First-principles data

## rutile-type CaBr2, at a pressure of 2 GPa
PBE results
theoretical band-gap energy: 4.40 eV

## InGaN2 (space group P3m1)
PW91 results
theoretical band-gap energy: 0.23 eV
experimental value: In0.5Ga0.5N (alloy, wurtzite, P63mc): band gap 1.75 eV (film, 295 K, optical absorption)

## rhombohedral KNbO3 (space group R3m), at 2 GPa
PBE0@PBE results
theoretical band-gap energy: 4.62 eV

## NiO, freestanding sheet
HSE06 results
theoretical band-gap energy: 0.00 eV

## Ga3Al3AsP5 (space group P1)
HSE06@PBE results
theoretical band-gap energy: 2.23 eV

## W2S3Se (space group P3m1, trigonal)
HSE06@PBE results
theoretical band-gap energy: 1.38 eV

## NbWMoS6 (space group Cm, monoclinic), biaxially strained by +3% in the (010) plane
LDA results
theoretical band-gap energy: 0.00 eV

## CdAl2SnO6 (space group P-3m1, trigonal)
PBE+D3(BJ) results
theoretical band-gap energy: 0.00 eV

## Ta3VO10 (space group Amm2)
HSEsol results
theoretical band-gap energy: 3.29 eV

## HfNbSe4, sheet, -0.5% uniaxial strain in its plane, at right angles to a shortest lattice vector
WC results
theoretical band-gap energy: 0.00 eV

## Pd2SeTe, freestanding sheet
HSE06 results
theoretical band-gap energy: 0.00 eV

## GeSc4Te7 (space group P-3m1), +1.6% biaxial strain in the (0001) plane
vdW-DF-cx results
theoretical band-gap energy: 0.49 eV

## MoO3, sheet, -1.2% biaxial strain in its plane
PBEsol results
theoretical band-gap energy: 1.44 eV

## PbAl2HfO6 (space group Imm2, orthorhombic)
HSE06@PBE results
theoretical band-gap energy: 4.56 eV

## Mg3Cd2O5 (space group Immm, orthorhombic), biaxially strained by +1% in the (001) plane
PBE0+D3(BJ) results
remark: doubtful: the step to a band edge, which was taken from another method's bands, may not hold here
theoretical band-gap energy: 3.59 eV

## Ru2AsS (space group Pmm2, orthorhombic), in the Ru2PS lattice
LDA results
theoretical band-gap energy: 0.00 eV